First-principles data

Crystal; Space group; Case; experiment; Method; Atomic volume [A^3/atom]
monoclinic La6 O1 S1 Te4; C2/m, monoclinic; pressure: 8 GPa; -; r2SCAN+D4; 26.5
CuAu-ordered CuAlSe₂; -; +1.6% uniaxial strain parallel to [110]; unstrained CuAlSe2 (I-42d): volume = 21.54 Å³/atom (diffraction); HSE06+D3; 21.7